Calculated properties

As measured, CaSiN2 (Pbca) has a = 5.123, b = 10.207, c = 14.823 Å (150 K, diffraction, on the paper's own axes).
Task: estimate the r2SCAN+D4 result for CaSiN2 in Pbca.
Answer: lattice constant a 5.102 Å, lattice constant b 10.160 Å and lattice constant c 14.765 Å

In the lab, SnMnNi2 (Fm-3m) shows a = 6.048 Å (L2_1 (Heusler)).
Q: What does BEEF-vdW give for Heusler SnMnNi2?
A: The lattice constant a is 6.102 Å.